Formula, Symmetry, System, Theory, Volume per atom [Å³/atom], expt.
niccolite (NiAs), -, -, r2SCAN+rVV10, 13.9, volume = 14.07 Å³/atom (diffraction)
Ag2Te, Pnma, no spin, r2SCAN+rVV10, 22.6, Ag2Te (P21/c): volume = 22.61 Å³/atom (diffraction)
VMo2C2, R-3m, -, PBEsol, 10.8, -
Li2Co2Rh2Ga5, Cmcm, -, r2SCAN, 13.1, -
gallium tin antimonide (GaSn₂Sb), "Pmm2, No. 25", -, r2SCAN+rVV10, 31.7, -
magnesium titanium nitride (Mg₆Ti₈N₇), "P-3m1, No. 164", -, PBEsol, 13.0, -
tin germanide (Sn₄Ge), "Imma, No. 74", -, r2SCAN, 32.7, -
bismuth copper indium selenide (BiCuInSe₄), "P2₁/m, No. 11", -, r2SCAN+rVV10, 26.8, -